DFT results

compound & space group & system & functional & remark & result & expt. \\
\hline
AgCl$_2$Cu & No. 156 & - & AM05 & - & softest optical mode frequency at q = 0 (negative if unstable) 22.03 cm⁻¹ & - \\
MoReS$_4$ & No. 187 & - & LDA & - & V/N 16.6 Å3/atom & - \\
B$_2$Fe$_5$Ta$_3$ & No. 127 & - & PBE & - & formation energy -0.45 eV/atom & - \\
HfZrSe4 & - & sheet & LDA & - & ionization potential 5.61 eV & - \\
trichromium silicide & No. 225 & - & MS2 & doubtful & magnetic moment 0.50 μB/atom & - \\
L12 MnPt$_3$ & No. 221 & - & PBEsol & - & Debye temperature Θ$_D$ from the average sound velocity 326.3 K & - \\
ruthenium metal & No. 225 & - & r2SCAN+rVV10 & - & electronic density of states near the Fermi level (within about 0.2 eV) 1.026 states/eV per atom; average electron speed at the Fermi level 7.134 10⁵ m/s; isotropic shear modulus μ (Hill approximation) 206.0 GPa; Young's modulus (Voigt–Reuss–Hill average) 515.1 GPa; second-order elastic constant C$_{11}$ 522.8 GPa; second-order elastic constant C$_{12}$ 253.5 GPa & Ru (P63/mmc): Young's modulus 431.49 GPa (polycrystal, 298 K); Ru (hcp, P63/mmc): shear modulus 173 GPa \\
Co$_3$Si & No. 194 & spins alternating (0001) planes & PBE & - & magnetic moment 0.00 μB/atom & - \\
NbS$_2$Se$_2$Ta & - & ultrathin sheet, +0.8% biaxial strain in its plane & r2SCAN & - & work function Φ 5.04 eV & - \\
ClFOPb$_2$ & No. 67 & - & r2SCAN0 & - & calculated minimum direct energy gap 4.745 eV & - \\
zinc blende indium(III) phosphide & - & - & revPBE & - & calculated VBM–CBM gap 0.54 eV & band gap 1.35 eV (cubic (-43m)) \\
Au$_2$CuSn$_3$ & No. 193 & - & PBE & - & second-order elastic constant C$_{33}$ 151.4 GPa; second-order elastic constant C$_{44}$ 30.25 GPa & - \\
CaMg2Sb2 & P-3m1 & +1.5% biaxial strain in the (0001) plane, other dimensions held & PBEsol & without LO-TO splitting & highest Γ-point phonon frequency 238 cm⁻¹ & - \\
MnSbO3 & C2/c & no spin & PBE & - & a 9.330 Å; cell length b 5.411 Å; unit cell dimension c 9.599 Å; calculated density 6.541 g/cc; average nearest-neighbor distance ⟨d$_{NN}$⟩ 1.991 Å & - \\
AsGa4AlN6 & P3m1 & - & r2SCAN & doubtful: the gap is so narrow that the bands may be inverted & electron effective mass m* 1.09 m_0 & - \\
Al$_7$As$_3$InP$_5$ & No. 8 & - & GFN1-xTB (tight binding) & - & compression modulus 66 GPa & - \\
β-tetraphosphorus pentasulfide & - & +0.75% uniaxial strain along [001] & r2SCAN+D3(BJ) & - & V/N 22.8 Å3/atom & unstrained P4S5 (P21/m): volume 23.20 Å³/atom (diffraction) \\
Al$_3$As$_2$Sb & No. 156 & - & PBEsol & - & calculated VBM–CBM gap 0.65 eV & - \\
gallium sesquisulfide & No. 167 & on the lattice of In2S3 & AM05 & - & calculated VBM–CBM gap 0.00 eV & unstrained Ga2S3 (Cc): band gap 2.8 eV \\
Al$_2$O$_5$Sn & No. 63 & -0.8% biaxial strain in the (001) plane & PBEsol & - & a 3.623 Å; cell length b 9.546 Å; unit cell dimension c 10.14 Å; calculated density 4.784 g/cc; average nearest-neighbor distance ⟨d$_{NN}$⟩ 1.877 Å; d$_{min}$(Sn–first shell) 1.971 Å & - \\
SnSi3O8 & P-4m2 & - & PBEsol & - & calculated minimum direct energy gap 3.596 eV & - \\
C36 Co$_2$Ti & - & - & optB86b-vdW & - & electronic density of states near the Fermi level (within about 0.4 eV) 1.392 states/eV per atom; spin polarization around the Fermi energy -7.12 %; largest on-site spin moment 0.274 μB & - \\
MoN$_2$Zr & No. 164 & -3% biaxial strain in the (0001) plane & PBE & - & electronic density of states near the Fermi level (within about 0.2 eV) 0.274 states/eV per atom; ΔE vs. the undeformed cell 36.08 meV per atom; average in-plane normal stress (+ tensile, − compressive) -18.24 GPa & - \\
Ge$_3$Se$_2$SnTe$_2$ & No. 6 & - & PET-OMat-S (machine-learned potential) & doubtful: it includes the strain energy of another functional's geometry & formation energy -0.18 eV/atom & - \\